Simulation summary

According to DFT-r2SCAN, Co2 Fe1 Mn1 P4 (space group Pmc21) has an E_form of -0.51 eV atom⁻¹. According to DFT-r2SCAN, Fe1 Mn3 Sb4 (space group P-3m1) has a mass density of 6.97 g cm⁻³, a formation energy ΔE_cp relative to the most competing phases of 41 meV per atom, a cohesive energy of the solid of 3.20 eV atom⁻¹ and an electronic DOS g(E_F) of 0.67 per eV per atom. According to DFT-r2SCAN, MgSO4·5H2O (space group P-1) has an optical dielectric constant calculated with r2SCAN of 2.25. At the DFT-r2SCAN level, bismuth oxide (space group Pnma) shows a mass density of 9.33 g cm⁻³, a formation energy ΔE_cp relative to the most competing phases of 49 meV per atom and a cohesive energy of the solid of 3.85 eV atom⁻¹. When Bi2O3 (P21/c) is measured, the cohesive energy is 1735.6 kJ/mol, or 3.5977 eV per atom (298 K, enthalpy of atomisation at 298.15 K). When Bi2O3 (bismite, P21/c) is measured, the density is 9 g/cm³. At the DFT-HSE06 level, Ag2 Cu1 O2 (space group Immm) shows a calculated smallest valence-to-conduction band separation at the same k-point of 0.95 eV and a mass density of 7.58 g cm⁻³. According to DFT-r2SCAN, Rh1 Si2 Tc1 (space group Fm-3m) has a mass density of 8.44 g cm⁻³, a formation energy ΔE_cp relative to the most competing phases of 73 meV per atom, a cohesive energy of the solid of 5.87 eV atom⁻¹ and an electronic DOS g(E_F) of 0.13 per eV per atom. According to r2SCAN+U+rVV10, SnVCl8 (space group P2/m) has a net magnetization of 0.00 Bohr magnetons per atom. According to r2SCAN+rVV10, spinel MgV2O4 (space group Fd-3m) has a mass density of 4.34 g cm⁻³, a formation energy ΔE_cp relative to the most competing phases of -6 meV per atom and a cohesive energy of the solid of 6.10 eV atom⁻¹. Experiment gives it a density of 4.31 g/cm³ (magnesiocoulsonite, spinel, natural mineral). According to a learned potential, on a structure that the potential relaxed and DFT didn't, Be1 Ni1 S2 (space group P-4m2) has a V_MLIP (MLIP-relaxed geometry, not DFT-relaxed) of 15.23 Å³/atom, an energy of formation ΔE_f from a machine-learned interatomic potential at the geometry optimized with that potential rather than DFT of -0.807 eV atom⁻¹ and a MLP-predicted formation energy with respect to competing phases for a structure relaxed by the MLP only, without DFT of 85 meV per atom. According to DFT-r2SCAN, rubidium tetrafluoroaurate (space group I4/mcm) has a cell volume per atom of 19.0 Å³/atom. In experiments on it, the volume is 18.86 Å³/atom (diffraction). At the r2SCAN+U+rVV10 level, Cl5 Mo1 Tl3 (space group Pc) shows an E_form of -1.11 eV atom⁻¹. According to DFT-r2SCAN, NbFeSb (space group P63mc) has a mass density of 8.66 g cm⁻³, a formation energy ΔE_cp relative to the most competing phases of 215 meV per atom, a cohesive energy of the solid of 4.59 eV atom⁻¹ and an electronic DOS g(E_F) of 0.00 per eV per atom.